* Cd4HgTe2Se3 (Cm, no. 8), -1.5% biaxial strain in the (100) plane: DFT-r2SCAN distance from Hg to its farthest first-shell neighbor 2.700 Å, lattice strain Δd/d0 of the (100) planes 1.417 %
* VWMoSe6 (P3m1), on the lattice of NbWMoSe6: rVV10 bulk elastic modulus 42 GPa
* Pt5NiGe3 (Amm2, no. 38), at 12 GPa: DFT-r2SCAN D(E) averaged from about 0.2 eV below to about 0.2 eV above EF 0.241 states/eV per atom
* kesterite Cu2ZnSnSe4 (I-4), -2% uniaxial strain along [100]: DFT-HSE06 computed smallest direct gap 0.771 eV; vs measured: unstrained Cu2ZnSnSe4 (kesterite, I-4): band gap 1.0 eV (approximate value)
* C10H4Cl5NO2S (P-1, no. 2), -3% uniaxial strain along [001]: HSE06+D3(BJ) computed smallest direct gap 3.328 eV, energy difference ΔE with respect to the unstrained lattice 0.333 meV per atom, tension-positive uniaxial stress -0.231 GPa
* CH2ClI (Pna21, no. 33), -0.5% biaxial strain in the (001) plane: rVV10 average volume per atom 19.1 Å³ per atom; vs measured: unstrained CH2ClI (Pna21): volume 20.71 Å³/atom (180 K, diffraction)
* Ca2ZrTiO6 (P4/mmm, no. 123): DFT-PBEsol refractive index n (λ = 193 nm) 2.026, extinction coefficient κ (λ = 193 nm) 1.617, directionally averaged long-wavelength refractive index 2.314
* Sc3Ga2Al3P8 (Cmm2, no. 35), +0.8% biaxial strain in the (001) plane: DFT-PBEsol computed smallest direct gap 0.817 eV
* Cd2GeSe4 (Ama2, no. 40): MACE-MPA-0 (machine-learned potential) formation enthalpy -0.39 eV/atom
* HfZr3S3Se5 (Cm, no. 8), +4.5% shear strain between [010] and [100]: HSE06+D3 computed smallest direct gap 1.196 eV, energy difference ΔE with respect to the unstrained lattice 1.325 meV per atom, shear stress τ 0.352 GPa
* Pb2SSe, sheet: DFT-r2SCAN (remark: doubtful) electron affinity χ 2.70 eV
* Fe3Ru2Pt4Ni3 (P2/m, no. 10): DFT-PBEsol (remark: not the ground state) average volume per atom 12.8 Å³ per atom
* CuNb (Pm-3m): DFT-PBEsol D(E) averaged from about 0.2 eV below to about 0.2 eV above EF 0.654 states/eV per atom, average Fermi velocity 4.161 10⁵ m/s
* BaYRe4P4 (P4/mmm, no. 123), at 3 GPa: DFT-HSE06 bulk elastic modulus 134 GPa
* Rb4HgP2 (R-3m): vdW-DF-cx hole effective mass (harmonic mean over directions) 1.588 m0, G_Hill 7.17 GPa, aggregate Young's modulus Y (VRH) 19.26 GPa, elastic tensor component C11 32.96 GPa, elastic tensor component C12 17.44 GPa
* YZnSn (P63/mmc, no. 194), +1% biaxial strain in the (0001) plane, other dimensions held: DFT-HSE06 D(E) averaged from about 0.2 eV below to about 0.2 eV above EF 0.420 states/eV per atom, energy difference ΔE with respect to the unstrained lattice 2.601 meV per atom, ⟨σ∥⟩ (tension positive) 1.782 GPa
* MoTe2, 2D slab, +1.6% biaxial strain in its plane: DFT-r2SCAN ⟨dNN⟩ 2.747 Å, vertical height h between the lowest and highest atoms 4.062 Å, d_min(Te–first shell) 2.701 Å, distance from Te to its farthest first-shell neighbor 2.863 Å
* Al2NP (Pmn21, no. 31): PET-OMAD-S (machine-learned potential) average volume per atom 14.6 Å³ per atom
* A15 Nb3Si (Pm-3n, no. 223), +2.4% biaxial strain in the (111) plane: PBEsol+DMFT computed band gap 0.00 eV; vs measured: unstrained Nb3Si (Pm-3n): band gap 0 eV (a metal, no gap)
* Rb4HfO4 (I-42m, no. 121): DFT-PBEsol me* 0.54 m0
* Cs2NaZnF6 (Fm-3m, no. 225), +1% biaxial strain in the (111) plane, other dimensions held: r2SCAN+SOC energy difference ΔE with respect to the unstrained lattice 1.035 meV per atom, ⟨σ∥⟩ (tension positive) 0.951 GPa
* HgZn4Se4Te (R3m, no. 160): Stillinger-Weber (force field) elastic tensor component C44 21.15 GPa, VRH Poisson's ratio 0.333, speed of sound (longitudinal, polycrystalline) 4.073 km/s, transverse sound velocity vt of the polycrystalline aggregate 2.040 km/s, elastic Debye temperature θD 234.0 K
* Co2WSi2 (I4/mmm): PBEsol+SOC computed band gap 0.00 eV
* Re3VS4Te4 (R3m, no. 160): MACE-MPA-0 (machine-learned potential) formation enthalpy -0.48 eV/atom